{"formula": "orthorhombic Al2GaLa3Y3Zn3", "sg": "#44", "xc": "TM", "density of states N(E) averaged over approximately E_F ± 0.4 eV [states/eV per atom]": 0.746}
{"formula": "orthorhombic AuIrMnPt", "sg": "#47", "xc": "PBEsol", "remark": "not the ground state; without LO-TO splitting", "maximum zone-center phonon frequency (no LO-TO splitting) [cm-1]": 210}
{"formula": "KMg4Sb3", "sg": "P4/mmm", "case": "at 2 GPa", "xc": "HSE06", "unit cell dimension a [angstrom]": 4.605, "lattice parameter c [angstrom]": 10.76, "mass per unit volume [g/cm³]": 3.652, "mean NN distance [angstrom]": 2.935, "K-site bond length averaged over the 20 nearest neighbours [angstrom]": 4.146}
{"formula": "wurtzite BeS", "sg": "#186", "xc": "AM05", "calculated electronic band gap [eV]": 3.53, "measured": "BeS (F-43m): band gap 5.5 eV"}
{"formula": "CdZnSe2", "sg": "R3m", "xc": "DD-RSH-CAM", "calculated direct gap E_g,dir [eV]": 1.946, "measured": "CdZnSe2 (alloy, F-43m): band gap 2.1 eV (experimental value quoted from Adachi's 2009 compilation)"}
{"formula": "GaAl2N3", "sg": "P63mc", "case": "at 12 GPa", "xc": "PBEsol", "lowest optical-branch frequency at the BZ center (negative for an imaginary mode) [cm-1]": 86.64, "directionally averaged lattice thermal conductivity κ_L at 300 K [W/m-K]": 176.9, "κ_lat ⊥ c at 300 K [W/m-K]": 214.5, "c-axis κ_lat at 300 K [W/m-K]": 101.7, "lattice thermal conductivity (κ_xx + κ_yy + κ_zz)/3 at 300 K with one isotope per element [W/m-K]": 187.2}
{"formula": "tetragonal Ag2Au2Ca", "sg": "#139", "xc": "PET-OMat-S (machine-learned potential)", "elastic stiffness coefficient c11 [GPa]": 68.11, "elastic stiffness coefficient c12 [GPa]": 69.38, "elastic stiffness coefficient c13 [GPa]": 65.11, "elastic stiffness coefficient c33 [GPa]": 117.1, "elastic stiffness coefficient c44 [GPa]": 20.06}
{"formula": "orthorhombic GeO4Zn2", "sg": "#74", "xc": "PBEsol", "atomic volume [Å³/atom]": 10.5, "measured": "GeO4Zn2 (R-3): volume 13.41 Å³/atom (diffraction)"}
{"formula": "monoclinic LaTe2", "sg": "#12", "xc": "PBEsol", "formation energy per atom [eV per atom]": -1.26}
{"formula": "Th3As4", "sg": "R-3m", "xc": "mTASK", "calculated direct gap E_g,dir [eV]": 0.436, "measured": "Th3As4 (I-43d): band gap 0.43 eV (experimental value quoted from the Gmelin handbook)"}
{"formula": "3R-S2W", "sg": "#160", "case": "+4.5% biaxial strain in the (0001) plane, other dimensions held", "xc": "HLE16", "calculated electronic band gap [eV]": 0.51, "measured": "unstrained S2W (3R, R3m): optical gap 2.07 eV"}
{"formula": "tetragonal S4Ta", "sg": "#124", "xc": "PET-OMAD-S (machine-learned potential)", "shear modulus (VRH average) [GPa]": 53.14, "Young's modulus E in the Hill approximation [GPa]": 124.8, "elastic stiffness coefficient c11 [GPa]": 164.7, "elastic stiffness coefficient c12 [GPa]": 20.61, "elastic stiffness coefficient c13 [GPa]": 20.66, "elastic stiffness coefficient c33 [GPa]": 125.0}
{"formula": "tetragonal Cu2HgPbTe4", "sg": "#121", "xc": "HSE06", "density of states N(E) averaged over approximately E_F ± 0.4 eV [states/eV per atom]": 0.122}
{"formula": "monoclinic Ag4CaS4Sr", "sg": "#12", "case": "on the lattice of BaCaAg4S4", "xc": "DD-RSH-CAM", "calculated electronic band gap [eV]": 2.16}
{"formula": "monoclinic Ba2LaO6Zr", "sg": "#12", "case": "at 8 GPa", "xc": "PET-MAD-S 1.6 (machine-learned potential)", "lowest optical-branch frequency at the BZ center (negative for an imaginary mode) [cm-1]": 79.32}
{"formula": "monoclinic CGeSn4", "sg": "#8", "case": "at 1.5 GPa", "xc": "PBEsol", "atomic volume [Å³/atom]": 24.8}
{"formula": "orthorhombic CuIrTi", "sg": "#63", "xc": "HSEsol", "atomic volume [Å³/atom]": 13.6}
{"formula": "rhombohedral Ge2N8Si3Sn", "sg": "#166", "xc": "r²SCAN", "unit cell dimension a [angstrom]": 5.706, "lattice parameter c [angstrom]": 14.29, "mass per unit volume [g/cm³]": 5.693, "mean NN distance [angstrom]": 1.903}
{"formula": "HgGa4P4Se", "sg": "R3m", "xc": "DD-RSH-CAM", "calculated direct gap E_g,dir [eV]": 1.686}
{"formula": "rhombohedral ordered Sr0.5Ca0.5O", "sg": "#166", "xc": "mBJ", "calculated direct gap E_g,dir [eV]": 5.173}
{"formula": "MgVFe4", "sg": "F-43m", "case": "on the lattice of MgTiFe4", "xc": "PBEsol", "remark": "doubtful", "calculated electronic band gap [eV]": 0.00}
{"formula": "tetragonal Ge2NbSi2W", "sg": "#99", "xc": "WC", "remark": "doubtful: it includes the strain energy of another functional's geometry", "formation energy per atom [eV per atom]": -0.33}
{"formula": "tetragonal NbO3Rb", "sg": "#99", "xc": "HSE06", "calculated electronic band gap [eV]": 3.06}
{"formula": "orthorhombic CaMgO8Ti4", "sg": "#38", "xc": "TPSS", "remark": "doubtful: it includes the strain energy of another functional's geometry", "formation energy per atom [eV per atom]": -2.96}
{"formula": "AgLiSn2Br6", "sg": "R3", "xc": "LDA", "calculated electronic band gap [eV]": 2.62}
{"formula": "rhombohedral Mg2NY", "sg": "#166", "xc": "r²SCAN", "mass per unit volume [g/cm³]": 3.288, "mean NN distance [angstrom]": 2.435, "unit cell dimension a [angstrom]": 3.277, "lattice parameter c [angstrom]": 24.68, "Y-site bond length averaged over the 12 nearest neighbours [angstrom]": 3.447}
{"formula": "orthorhombic Ag2Mo2RhRu3", "sg": "#38", "xc": "PBEsol", "density of states N(E) averaged over approximately E_F ± 0.2 eV [states/eV per atom]": 0.711, "shear modulus (VRH average) [GPa]": 107.4, "Young's modulus E in the Hill approximation [GPa]": 281.6, "Poisson's ratio (Voigt–Reuss–Hill average)": 0.311, "v_L (polycrystal) [km s⁻¹]": 5.792, "aggregate shear-wave velocity V_S [km s⁻¹]": 3.035}
{"formula": "hexagonal ordered Si0.5Sn0.5", "sg": "#186", "case": "-1% biaxial strain in the (0001) plane", "xc": "GFN1-xTB (tight binding)", "lowest optical-branch frequency at the BZ center (negative for an imaginary mode) [cm-1]": 21.60}
{"formula": "rhombohedral ordered CdS0.25Se0.75", "sg": "#160", "case": "-1% biaxial strain in the (0001) plane", "xc": "HSE06", "atomic volume [Å³/atom]": 27.8}
{"formula": "tetragonal AuCu2In", "sg": "#123", "xc": "optPBE-vdW", "Debye temperature from elastic constants [K]": 204.3}
{"formula": "MnCo2Sn3", "sg": "Cmmm", "xc": "PET-OMat-S (machine-learned potential)", "formation energy per atom [eV per atom]": -0.09}
{"formula": "GaB2", "sg": "P6/mmm", "xc": "WC", "density of states N(E) averaged over approximately E_F ± 0.4 eV [states/eV per atom]": 0.170}